Computed values

With r²SCAN+rVV10, we obtain for Ba16TiSn7S32 [P1] a formation energy per atom of -1.76 eV/atom.

With r²SCAN+U, we obtain for tetragonal Sr8Fe8O23 (remark: the magnetic order is undecided) a maximum local moment m_max of 3.71 μB, a magnetization of 0.66 T and a spin polarization ratio at the Fermi energy (absolute value) of 100 %.

With r²SCAN+rVV10, we obtain for Gd2Hg [P63/mmc] a mass per unit volume of 10.44 g/cm³, an atomization energy per atom of 3.48 eV/atom and a N(EF) of 0.733 per eV per atom.

With r²SCAN+rVV10, we obtain for Cd3BeTe4 [P-43m] a formation energy E_f of the most favorable swap defect between two different elements of -0.01 eV.

With r²SCAN, we obtain for TiMoN2 [P63/mmc] a mass per unit volume of 7.33 g/cm³, an atomization energy per atom of 6.01 eV/atom and a N(EF) of 0.689 per eV per atom.

With r²SCAN, we obtain for a (113)-oriented Y2NiGaSn5 surface [Amm2] (ISPIN = 1) a surface formation energy of 0.86 J m⁻².

Calculations on chalcopyrite ZnGeP2 [I-42d] with HSEsol yield a formation energy per atom of -0.27 eV/atom. When it is measured, the formation enthalpy is -96.7 kJ/mol.

Calculations on a (11-3)-oriented double perovskite Ca2InTaO6 surface with r²SCAN yield a surface formation energy of 1.39 J m⁻².

Calculations on LaMn2Si2 [I4/mmm] with r²SCAN yield a maximum local moment m_max of 3.53 μB, a magnetization of 0.00 T, a spin polarization ratio at the Fermi energy (absolute value) of 0.00 % and an energy change from FM to the most stable non-FM ordering of -127 meV per magnetic atom. When LaMn2Si2 (I4/mmm) is measured, the ordered moment is 2.4 μB (for Mn, 2 K, neutron diffraction) and the saturation moment per atom is 0.616 μB (ThCr2Si2 type, powder, 4.2 K, at 20 kOe, Faraday method).

Calculations on Zr3ZnN [Cmcm] with r²SCAN+rVV10 yield a net magnetization of 0.00 Bohr magnetons per atom.

Calculations on La2Ta2O7Cl2 [C2/m] with r²SCAN yield an average volume per atom of 15.1 A^3/atom.

Calculations on CaZnBi2 [P4/nmm] with r²SCAN+rVV10 yield a net magnetization of 0.00 Bohr magnetons per atom.

Calculations on Zn2SeS [P-4m2] with HSE06 yield an average volume per atom of 21.5 A^3/atom.

With r²SCAN, we obtain for TaPd4Au4 [I4/mmm] a formation energy per atom of -0.26 eV/atom.

Calculations on SrBiFeTiO6 [R3] with r²SCAN+U yield a mass per unit volume of 6.65 g/cm³ and a decomposition energy ΔEd (compound minus competing phases) of 21 meV/atom.

Calculations on MgCdSi2P4 [I-4] with TASK yield a calculated TASK lowest direct band gap minus fundamental band gap of 0.00 eV.

With r²SCAN, we obtain for orthorhombic zinc germanium nitride (ISPIN = 1) a mass per unit volume of 6.07 g/cm³ and an atomization energy per atom of 4.07 eV/atom.

With r²SCAN, we obtain for Rb2CdO2 [Pbcn] a r2SCAN electronic dielectric constant of 3.43.

Calculations on a (0001)-oriented Mg2In2Te5 surface [P-3m1] with r²SCAN yield a surface formation energy of 0.03 J m⁻².

Calculations on a (10-10)-oriented Rh2AuSn4 surface [R-3m] with r²SCAN yield a surface formation energy of 0.99 J m⁻².

Calculations on CeCu4Al2 [I4/mmm] with r²SCAN, from the Fermi surface yield an average plasma frequency ωp of 2.98 eV.

Calculations on Hf5TaGe4 [P4/m] with r²SCAN yield a net magnetization of 0.00 Bohr magnetons per atom.

Calculations on cubic triniobium tin with r²SCAN (remark: the magnetic order is undecided) yield a maximum local moment m_max of 0.10 μB, a magnetization of 0.08 T, a spin polarization ratio at the Fermi energy (absolute value) of 19 % and an energy change from FM to the most stable non-FM ordering of 2 meV per magnetic atom.

With r²SCAN+U, scaled to measurement, we obtain for α-potassium tetrabromozincate a Mn²⁺ emission energy (r2SCAN+U) of 2.31 eV.

Calculations on Sc7Pt2S2 [Imm2] with HSE06 yield a calculated energy band gap of 0.00 eV.

Calculations on CsMo3O9 [C2/m] with r²SCAN yield a net magnetization of 0.00 Bohr magnetons per atom.

Calculations on Hg2GeSiP4 [I-4] with r²SCAN yield a mass per unit volume of 5.98 g/cm³, a decomposition energy ΔEd (compound minus competing phases) of 5 meV/atom and an atomization energy per atom of 2.94 eV/atom.

Calculations on anti-bixbyite magnesium nitride with r²SCAN yield a mass per unit volume of 2.75 g/cm³, a decomposition energy ΔEd (compound minus competing phases) of -374 meV/atom and an atomization energy per atom of 3.88 eV/atom. In the lab, it shows a density of 2.71 g/cm³ (body-centred cubic) and a cohesive energy of 439.58 kcal/mol, or 3.8124 eV per atom (0 K).

Calculations on Ti11Se4 [C2/m] with r²SCAN yield an average volume per atom of 16.6 A^3/atom.

Calculations on Cu2CdO4 [I41/a] (gap: HSE06, wavelength: 589, thickness: 500) with r²SCAN yield a calculated Kane energy at the minimum direct band gap of 0.00 eV.

With r²SCAN, we obtain for a (110)-oriented V6CoSi surface [Pm-3] (ISPIN = 1) a WF of 4.18 eV.

Calculations on AlVO3 [R3c] with HSE06 yield an average volume per atom of 9.3 A^3/atom.